{"compound": "Sn3SiC4", "space_group": "P-43m", "system": "+1.6% biaxial strain in the (001) plane", "method": "DFT (PBEsol)", "calculated minimum direct energy gap [eV]": 1.638}
{"compound": "tetragonal ordered Zr0.2Ti0.8N", "space_group": "I4/m, #87", "method": "MACE-MPA-0 (machine-learned potential)", "elastic stiffness coefficient c44 [GPa]": 110.7, "Voigt-Reuss-Hill Poisson ratio ν_VRH": 0.265, "longitudinal wave speed cL in a polycrystal [km s⁻¹]": 8.626, "transverse sound velocity vt of the polycrystalline aggregate [km s⁻¹]": 4.878, "ΘD (elastic) [K]": 745.0}
{"compound": "Nb2Ti3W3N8", "space_group": "P3m1", "system": "+1% biaxial strain in the (0001) plane", "method": "DFT-LDA", "calculated VBM–CBM gap [eV]": 0.00}
{"compound": "orthorhombic ordered Sn0.5Si0.5O2", "space_group": "Fmmm, #69", "method": "DFT (r2SCAN)", "remark": "doubtful", "harmonic average of the effective mass of holes over crystal directions [m_e]": 1.604}
{"compound": "monoclinic Ge4 Pb1 Sn1", "space_group": "C2, #5", "method": "DFT (PBEsol)", "average distance from the Pb site to its 4 nearest neighbors [Å]": 2.855}
{"compound": "wurtzite CdTe", "space_group": "P63mc, #186", "system": "uniaxially strained by -1% along [1-100]", "experimental value": "unstrained CdTe (F-43m): volume 34.01 Å³/atom (diffraction)", "method": "DFT-LDA", "atomic volume [Å^3/atom]": 33.5}
{"compound": "rhombohedral Ga1 Mg3 O6 Sc1", "space_group": "R3m, #160", "system": "shear strain of +1.5% between the [1-100] and [0001] directions", "method": "DFT (PBE)", "CBM effective mass [m_e]": 0.48}
{"compound": "monoclinic C6 Cr1 Ta3 V2", "space_group": "C2/m, #12", "system": "(100)-plane biaxial strain: +1.6%", "method": "DFT (PBEsol)", "atomic volume [Å^3/atom]": 10.1}
{"compound": "monoclinic Fe3 Mn1", "space_group": "P2/m, #10", "method": "PET-OMat-S (machine-learned potential)", "ΔEf [eV atom⁻¹]": 0.05}
{"compound": "As", "system": "nanosheet", "method": "rev-vdW-DF2", "ionization energy [eV]": 5.47}
{"compound": "c-Si", "system": "at p = 1.5 GPa", "experimental value": "Si (Fd-3m) at ambient pressure: volume 20.02 Å³/atom (diffraction)", "method": "DFT-LDA", "atomic volume [Å^3/atom]": 19.5}
{"compound": "Cd1 Cl6 Ni2", "system": "nanosheet", "method": "SCAN", "total magnetic moment per atom [μ_B/atom]": 0.44}
{"compound": "tetragonal K1 La1 O6 Zr2", "space_group": "P4/mmm, #123", "method": "DFT (r2SCAN)", "bulk modulus K [GPa]": 169}
{"compound": "rhombohedral Lu1 O6 Pb2 Ta1", "space_group": "R3, #146", "method": "DFT (PBEsol)", "bulk modulus K [GPa]": 109}
{"compound": "tetragonal Hf1 O6 Ru1 Sr2", "space_group": "I4/m, #87", "system": "(100)-plane biaxial strain: +2%", "method": "DFT (PBEsol)", "atomic volume [Å^3/atom]": 13.0}
{"compound": "Pb2SSe", "space_group": "R-3m", "system": "at 2 GPa", "experimental value": "PbS0.5Se0.5 (alloy, Fm-3m) at ambient pressure: band gap 0.33 eV (300 K)", "method": "DFT-LDA", "calculated VBM–CBM gap [eV]": 0.21}
{"compound": "orthorhombic Li1 Na1 O6 Ta2", "space_group": "Pmm2, #25", "method": "DFT-LDA", "calculated minimum direct energy gap [eV]": 2.233}
{"compound": "tetragonal Fe1 Mn1 Ni3 Pd3", "space_group": "P-4m2, #115", "system": "(001)-plane biaxial strain: -1%", "method": "PET-OMat-S (machine-learned potential)", "elastic strain energy [meV/atom]": 1.764, "average in-plane normal stress (+ tensile, − compressive) [GPa]": -2.228}
{"compound": "hexagonal Hf1 N2 W1", "space_group": "P-6m2, #187", "system": "uniaxially strained by -1.6% along [0001]", "method": "DFT (PBE)", "lattice parameter a [Å]": 2.979, "lattice parameter c [Å]": 5.661, "density [g cm⁻³]": 14.90, "mean nearest-neighbour (NN) spacing [Å]": 2.191, "min. N–1NN distance [Å]": 2.153, "maximum distance from N to its first-shell neighbors [Å]": 2.591}
{"compound": "trigonal C2 Cs2 Pt1", "space_group": "P-3m1, #164", "method": "DFT (r2SCAN)", "CBM effective mass [m_e]": 0.33}
{"compound": "cubic Al1 Ru2 W1", "space_group": "Fm-3m, #225", "method": "MACE-MPA-0 (machine-learned potential)", "atomic volume [Å^3/atom]": 14.2}
{"compound": "hexagonal Co1 Fe2 Ni1", "space_group": "P-6m2, #187", "method": "PET-OMat-S (machine-learned potential)", "remark": "without LO-TO splitting", "maximum zone-center phonon frequency (no LO-TO splitting) [cm-1]": 294}
{"compound": "trigonal Ga1 S3 Zr2", "space_group": "P-3m1, #164", "system": "at p = 0.5 GPa", "method": "DFT (PBE)", "calculated VBM–CBM gap [eV]": 0.00}
{"compound": "rhombohedral C8 Si7 Ta1", "space_group": "R3m, #160", "system": "uniaxially strained by +0.8% along [0001]", "method": "GFN1-xTB (tight binding)", "remark": "doubtful: the average over energy may be far from the value at the Fermi level itself, and can even change the other way", "mean density of states in a window of roughly ±0.4 eV centred on EF [states/eV per atom]": 0.155}